{"formula": "Hf1 Mn2 Ni9", "sg": "I4/mmm", "case": "I4/mmm order with 56% unlike pairs", "xc": "PBEsol+DMFT", "maximum PM-phase persistent d-shell moment [μ_B]": 3.513, "largest instantaneous d-shell moment m_inst [μ_B]": 3.679}
{"formula": "Np1 P1", "sg": "Fm3̄m", "xc": "OFR2", "calculated band gap [eV]": 0.00}
{"formula": "CaF2-type PtAl₂", "case": "-1% uniaxial strain along [111]", "xc": "DFT-r2SCAN", "unit-cell edge length a [angstrom]": 5.895, "density ρ [g/cm3]": 8.078, "mean distance to the closest neighbouring atom [angstrom]": 2.543, "minimum first-shell distance around Pt [angstrom]": 2.543, "largest Pt–ligand distance in the first coordination shell [angstrom]": 2.556, "mean lateral strain ε_lat [%]": 0.333, "experiment": "unstrained PtAl2 (Fm-3m): a = 5.923 Å (polycrystal, XRD); unstrained PtAl2 (Fm-3m): density 7.963 g/cm³ (X-ray)"}
{"formula": "Ag1 Se3 Sr1 Y1", "sg": "Cmcm", "case": "+1% biaxial strain in the (100) plane", "xc": "DFT-PBEsol", "reciprocal of the direction-averaged inverse hole effective mass [mₑ]": 0.362, "strain-induced change in total energy [meV atom⁻¹]": 1.345, "⟨σ_∥⟩ (tension positive) [GPa]": 0.908}
{"formula": "Co1 Cr1 H6", "sg": "R3̄", "xc": "DFT-PBEsol", "total magnetic moment per atom [μB per atom]": 0.38}
{"formula": "Ag5Pd3Al", "sg": "Imm2", "case": "+2.4% biaxial strain in the (010) plane", "xc": "EAM (force field)", "strain-induced change in total energy [meV atom⁻¹]": 10.07, "⟨σ_∥⟩ (tension positive) [GPa]": 4.021}
{"formula": "Ge4 Ir3 Zr1", "sg": "Pm", "xc": "MACE-MPA-0 (machine-learned potential)", "bulk elastic modulus [GPa]": 149}
{"formula": "Al2 Cu2 Ir1 Ru1", "sg": "Fmm2", "xc": "r2SCAN-L", "N(E) within ~0.2 eV of E_F [states/eV per atom]": 0.510}
{"formula": "Bi1 Cu6 Sb1 Se8", "sg": "Amm2", "case": "+3.6% biaxial strain in the (001) plane", "xc": "r2SCAN-L", "calculated band gap [eV]": 0.00}
{"formula": "β-V2O5", "sg": "P21/m", "case": "+1% uniaxial strain along [010]", "xc": "HSE06+D3(BJ)", "calculated band gap [eV]": 2.78, "experiment": "unstrained V2O5 (Pmmn): optical gap 2.31 eV (powder, diffuse reflectance)"}
{"formula": "C2 O4 Sn1", "sg": "C2/c", "xc": "vdW-DF-cx", "remark": "doubtful", "average electron effective mass [mₑ]": 3.56}
{"formula": "BaAg2GeSSe3", "sg": "Cm", "xc": "r2SCAN-L", "calculated band gap [eV]": 0.37}
{"formula": "Ba2AsH", "sg": "P4/nmm", "xc": "DFT-r2SCAN", "bulk elastic modulus [GPa]": 35}
{"formula": "Na1 O8 S2 Sc1", "sg": "C2/m", "xc": "DFT-r2SCAN", "calculated E_g^dir [eV]": 4.686}
{"formula": "Kr", "sg": "Fm3̄m", "xc": "rVV10", "mean atomic volume [Å3/atom]": 41.9}
{"formula": "Nb₂GaC MAX phase", "sg": "P6₃/mmc", "xc": "DFT-PBEsol", "mean atomic volume [Å3/atom]": 14.2}
{"formula": "Lu2Bi4O9", "sg": "C2/m", "xc": "EV93", "calculated E_g^dir [eV]": 1.396}
{"formula": "Co1 Cu1 Lu1 P2", "sg": "I4̄m2", "xc": "mBEEF", "mean atomic volume [Å3/atom]": 13.4}
{"formula": "In2 Mg5 Pd1", "sg": "I4/mmm", "case": "-1% biaxial strain in the (001) plane", "xc": "optB88-vdW", "remark": "doubtful", "N(E) within ~0.2 eV of E_F [states/eV per atom]": 0.324}
{"formula": "As1 Ga2 In2 P1 Sb2", "sg": "Amm2", "xc": "DFT-r2SCAN", "density ρ [g/cm3]": 5.338, "mean distance to the closest neighbouring atom [angstrom]": 2.550, "unit-cell edge length a [angstrom]": 4.301, "lattice constant b [angstrom]": 8.507, "length of lattice vector c [angstrom]": 12.22, "average Ga-site bond length (4 nearest neighbors) [angstrom]": 2.565}
{"formula": "C3 Si1 Ta3 Ti1", "sg": "R3m", "xc": "DFT-r2SCAN", "density ρ [g/cm3]": 11.06, "mean distance to the closest neighbouring atom [angstrom]": 2.248, "unit-cell edge length a [angstrom]": 3.095, "length of lattice vector c [angstrom]": 35.55, "average Ti-site bond length (6 nearest neighbors) [angstrom]": 2.191}
{"formula": "AgCu5", "sg": "P-62m", "xc": "BLYP", "mean atomic volume [Å3/atom]": 13.5}
{"formula": "Ga1 Mn1 Ni1 Pd1", "sg": "I4̄m2", "case": "+2% biaxial strain in the (001) plane", "xc": "DFT-PBEsol", "total magnetic moment per atom [μB per atom]": 1.02}
{"formula": "In5 Zn1", "sg": "Cmmm", "xc": "DFT-HSE06", "remark": "doubtful: it includes the strain energy of another functional's geometry", "ΔH_f [eV atom⁻¹]": 0.05}